First-principles data

* rock-salt barium selenide [Fm-3m]: DFT-HSE06 calculated band gap 2.83 eV [lab value: band gap = 3.42 eV (NaCl type, single crystal, 2 K, indirect, X conduction band to Gamma valence band)]
* NaLi2Sb [Fm-3m]: DFT-HSE06 calculated band gap 1.23 eV
* titanite-type CaSi2O5 [C2/c]: evGW0 calculated band gap 8.71 eV
* NaYTe2 [R-3m]: DFT-HSE06 calculated band gap 1.84 eV
* K2NaInO3 [Cmme]: an optimally tuned hybrid with spin-orbit coupling calculated band gap 4.25 eV
* Ag2ZrCl6 [R-3]: DFT-HSE06 calculated band gap 3.92 eV
* β-trilithium phosphate: r2SCAN+rVV10 calculated band gap 6.82 eV [lab value: Li3PO4 (Pnma): optical gap = 8.16 eV (single crystal, 293 K, optical absorption edge at K = 100 cm-1)]
* Zn2P2SeS5 [P2_1/m]: HSE06+D3 calculated band gap 3.04 eV
* sodium lanthanum oxide (NaLaO2) [I4_1/amd]: DFT-HSE06 calculated band gap 4.63 eV
* PbSbF9 [C2/c]: DFT-HSE06 calculated band gap 2.29 eV
* BaCI [P2_1/c]: DFT-HSE06 calculated band gap 3.60 eV
* CsPt4Al4 [I4/m]: DFT-r2SCAN calculated band gap 0.00 eV
* NiCuP [F-43m]: DFT-r2SCAN calculated band gap 0.00 eV
* Ni2Pt3Be3 [P4/mmm]: DFT-PBE calculated band gap 0.00 eV
* ScInF6 [R-3]: DFT-r2SCAN calculated band gap 6.91 eV
* K2MgBr4 [I4/mmm]: DFT-r2SCAN calculated band gap 4.50 eV
* LuAgTe2 [P2/m]: DFT-HSE06 calculated band gap 1.47 eV
* BaCd2P2 [P-3m1]: DFT-HSE06 calculated band gap 1.54 eV [lab value: band gap = 1.46 eV (powder, photoluminescence)]
* CuBSeS [I212121]: DFT-HSE06 calculated band gap 2.58 eV
* Ta3WB4 [Amm2]: DFT-r2SCAN calculated band gap 0.00 eV
* TlBiCl6 [C2]: DFT-HSE06 calculated band gap 2.86 eV
* CsSrSb [P4/nmm]: DFT-HSE06 calculated band gap 1.97 eV
* Li2SnPoO6 [Pnn2]: DFT-HSE06 calculated band gap 2.74 eV
* Rb2PdF4 [C2/m]: DFT-HSE06 calculated band gap 4.44 eV